Simulation summary

Task: estimate the LDA result for HfSnCl₈ (P2, monoclinic).
Answer: conduction-band effective mass 2.08 m_0

Task: estimate the PBEsol+D3(BJ) result for demicheleite-(Cl) (BiSCl) (Pnma).
Answer: conduction-band effective mass 0.81 m_0

Task: estimate the PBE result for Al₃PAsSb (Imm2, orthorhombic) (remark: doubtful).
Answer: conduction-band effective mass 0.18 m_0

Task: estimate the LDA result for RbPbI₂Br (P4/mmm, tetragonal) (external pressure of 2 GPa).
Answer: conduction-band effective mass 0.14 m_0

Q: What does PBEsol give for InF₃ (Pnma, orthorhombic)?
A: The conduction-band effective mass is 0.36 m_0.

Task: estimate the PBEsol result for CuNbO2S (Cc) (remark: doubtful: the gap is so narrow that the bands may be inverted).
Answer: conduction-band effective mass 1.01 m_0

Task: estimate the optB88-vdW result for AlGa2BN4 (Pm).
Answer: conduction-band effective mass 0.29 m_0

Task: estimate the WC result for Na3AlCSe (Ima2) (+2% biaxial strain in the (001) plane).
Answer: conduction-band effective mass 0.16 m_0

Q: What does PBEsol give for ScAlO₃ (R3m, rhombohedral) (-2% [112̄0] uniaxial strain) (remark: doubtful)?
A: The conduction-band effective mass is 1.51 m_0.

Q: What does PW91 give for cubic SrTiO₃ (Pm3̄m, cubic) (external pressure of 7.5 GPa)?
A: The conduction-band effective mass is 0.56 m_0.
Experiment gives SrTiO3 (Pm-3m) an electron mass of 1.8 mₑ (roughly, a density-of-states mass, at light doping, below 9 K, from the electronic specific heat, on Nb-doped single crystals).

Q: What does r2SCAN give for chalcopyrite ZnGeAs₂?
A: The conduction-band effective mass is 0.04 m_0.

Task: estimate the r2SCAN result for Si₃GeN₄SeO (P1, triclinic) ((100) in-plane biaxial strain of -1.5%).
Answer: conduction-band effective mass 0.69 m_0

Task: estimate the LDA result for MgZn3O4 (P3m1) (+1% biaxial strain in the (0001) plane).
Answer: conduction-band effective mass 0.19 m_0

Task: estimate the LDA result for InY₂AlN₄ (P3m1, trigonal) (under biaxial strain of +1% in the (0001) plane, other dimensions fixed).
Answer: conduction-band effective mass 0.17 m_0

Q: What does PBE give for Ruddlesden–Popper Li₂SrTa₂O₇ (I4/mmm, tetragonal)?
A: The conduction-band effective mass is 0.43 m_0.

Q: What does PBEsol give for LuAgS2 (I41/amd) (+1.6% biaxial strain in the (100) plane)?
A: The conduction-band effective mass is 0.25 m_0.

Task: estimate the PBE result for Zn₂Cd₂SeTe₃ (R3m, rhombohedral).
Answer: conduction-band effective mass 0.06 m_0

Task: estimate the LDA result for Ba2SrSn3O9 (P-3m1).
Answer: conduction-band effective mass 0.13 m_0

Q: What does LDA give for ordered Ge₀.₅Si₀.₅O₂ (C2, monoclinic) ((001) in-plane biaxial strain of +1.6%)?
A: The conduction-band effective mass is 0.55 m_0.

Task: estimate the rSCAN result for Li₃TaO₄ (Pmn2₁, orthorhombic).
Answer: conduction-band effective mass 0.69 m_0

Task: estimate the PBE result for ordered Cd₀.₅Zn₀.₅S (Cm, monoclinic) ([100], [010] shear strain component = +1.8%).
Answer: conduction-band effective mass 0.16 m_0

Task: estimate the PBE result for Cd2Zn3Se4Te (Imm2) (-1.5% biaxial strain in the (001) plane).
Answer: conduction-band effective mass 0.06 m_0

Q: What does PBE give for cubic CsPbCl₃ (Pm3̄m, cubic)?
A: The conduction-band effective mass is 0.28 m_0.

Q: What does optB88-vdW give for MgSn₃Cd₂O₆ (P4mm, tetragonal) (external pressure of 1.5 GPa)?
A: The conduction-band effective mass is 1.33 m_0.